With DFT (LDA), we obtain for carbon on the nitrogen site (C_N) in boron nitride in Fmm2 (on 1 of 12 sublattice sites) (remark: doubtful: the moment doesn't fit the electron count, so bands are partly filled on this k-mesh) a net spin moment of the cell of 0.898 μB and a largest spin moment on one atom of 0.368 μB.
With LAK, we obtain for a neutral vacancy on the tin sublattice (V_Sn) (next to 14 Li) in intermetallic Li7Sn2 in Cmmm (36 atoms/cell) a density of states within about 0.4 eV of the Fermi level of 0.196 states/eV per atom.
Calculations on BaSr2Ti3O9 in P-3m1 with MACE-MPA-0 (machine-learned potential) yield a bulk modulus of 174 GPa.
With revPBE, we obtain for a neutral vacancy on the niobium sublattice (V_Nb) in yttrium niobate in P21 (24-atom cell, chemical potentials of the pure elements) a formation energy of 13.70 eV.
Calculations on the (11-20) facet of brizziite (sodium antimonate) (10.7 Å thick layer) with DFT-PBEsol yield an ionization potential of 7.00 eV.
Calculations on the (110) intermetallic VAl surface in P4/mmm (15.1 Å thick layer) with DFT-PBEsol yield a work function of 4.36 eV.
Calculations on the (100) yttrium tantalate surface in P21 (10.2 Å thick layer) with DFT-PBEsol yield a surface energy of 1.21 J/m².
With DFT-PBE, we obtain for the (010) intermetallic InSn surface in C2/m (6.8 Å thick layer) a density of states within about 0.2 eV of the Fermi level of 0.481 states/eV per atom.
With DFT-PBE, we obtain for a two-dimensional (2D) nanosheet of GeSi3H (bromine replacing the outermost hydrogen) an ionization potential of 5.25 eV.
Calculations on the (001) lithium nitride hydride surface in I41/a (4.9 Å thick layer) with DFT-r2SCAN yield a computed smallest direct gap of 1.366 eV.
In the lab, SnO (P4/nmm) shows a volume of 17.48 Å³/atom (diffraction). With rev-vdW-DF2, we obtain for α-tin monoxide in P4/nmm a volume of 17.9 Å³ per atom.
With DFT-r2SCAN, we obtain for sulfur on the tellurium site (S_Te) (site 1 of 3) in Pb6SeTe5 in P2/m (on 1 of 10 sublattice sites) a computed widest gap near the Fermi level of 0.917 eV and a computed gap between filled and empty levels of 0.917 eV.